Q: What does GGA-PBEsol give for Ru2CoIrSi8 (R3m) (at 6 GPa)?
A: The computed band gap is 0.00 eV.

Task: estimate the PET-OMAD-S (machine-learned potential) result for rhombohedral potassium niobium oxide ([11-20] axis strained uniaxially by -1.6%).
Answer: volume 12.8 Å³/atom
In the lab, unstrained KNbO3 (P4mm) shows a volume of 12.98 Å³/atom (diffraction).

Q: What does GGA-PBEsol give for a nanosheet of ordered W0.5Mo0.5S2 (+6% in-plane uniaxial strain perpendicular to the shortest lattice vector, other dimensions fixed)?
A: The computed band gap is 1.24 eV.

Q: What does GGA-PBE give for NiAs-type manganese(II) selenide ([1-100] axis strained uniaxially by +0.5%)?
A: The mean transverse strain is -0.135 %.

Task: estimate the WC result for niobium monoarsenide (P6_3/mmc).
Answer: computed band gap 0.00 eV
In experiments on NbAs (I41md), the band gap is 0 eV (a metal, no gap).

Q: What does rVV10 give for SnSi2O6 (C2) (on the lattice of GeSi2O6)?
A: The computed smallest direct gap is 3.041 eV.

Q: What does MACE-MPA-0 (machine-learned potential) give for ordered NiGe0.25Si0.75 (Amm2)?
A: The volume is 12.0 Å³/atom.

Task: estimate the PBE+D3(BJ) result for ReTiS2Se2 (P-6m2) (-0.75% isotropic strain within the (0001) plane).
Answer: strain normal to the (0001) plane 0.205 %